Computed values

We ran PBE0@PBE on cubic potassium tantalate (-2.4% biaxial strain in the (001) plane) and found that its calculated minimum direct energy gap is 5.234 eV. In the lab, unstrained KTaO3 (Pm-3m) shows a smallest direct gap of 4.15 eV (295 K, spectroscopic ellipsometry).